First-principles data

SnCdO2 (space group No. 11) | r2SCAN+D3(BJ) | computed band gap 0.72 eV
Ni3Sb (space group Pm-3m) | r2SCAN | elastic constant C44 72.33 GPa | Poisson's ratio (Hill average) 0.341 | longitudinal speed of sound in a polycrystal 5.298 km/s | transverse speed of sound in a polycrystal 2.603 km/s | elastic Debye temperature 374.1 K
TiPtNi2Si4 (space group No. 6), on the lattice of ZrPtNi2Si4 | PBEsol | density of states within about 0.2 eV of the Fermi level 0.471 states/eV per atom
SrPb3 (space group No. 221) | SCAN (remark: doubtful) | mean Fermi velocity 5.520 10⁵ m/s
MgZn3O4 (space group I-42m) | PBE (remark: doubtful) | mean electronic relative permittivity 4.340 | long-wavelength refractive index (mean over directions) 2.083
wurtzite BP (space group No. 186) | PBEsol | electron effective mass 0.34 m_e [measured: BP (zincblende, F-43m): electron mass = 0.67 m_e (300 K)]
MgCdW2O8 (space group No. 3), +1.2% uniaxial strain along [001] | PBE | energy relative to the unstrained cell 0.917 meV/atom | uniaxial stress, positive in tension 2.069 GPa
wurtzite LiBr | MS2 | volume 24.9 Å³/atom [measured: LiBr (Fm-3m): volume = 20.81 Å³/atom (diffraction)]
SnCuO2, free-standing 2D crystal, +2.4% uniaxial strain in its plane, at right angles to a shortest lattice vector, other dimensions held | MACE-MPA-0 (machine-learned potential) | energy relative to the unstrained cell 3.137 meV/atom | uniaxial stress, positive in tension 1.098 N/m
Ti2AgIn (space group No. 99), +2% uniaxial strain along [100], other dimensions held | PBEsol | density of states within about 0.2 eV of the Fermi level 0.995 states/eV per atom | mean Fermi velocity 2.606 10⁵ m/s
GaAlAs2 (space group No. 156), +2% biaxial strain in the (0001) plane | PBEsol | strain normal to the (0001) plane -0.875 %
IrPt (space group No. 166), -1.5% biaxial strain in the (10-10) plane | MACE-MPA-0 (machine-learned potential) | lowest optical phonon at the zone centre (negative if imaginary) 93.95 cm⁻¹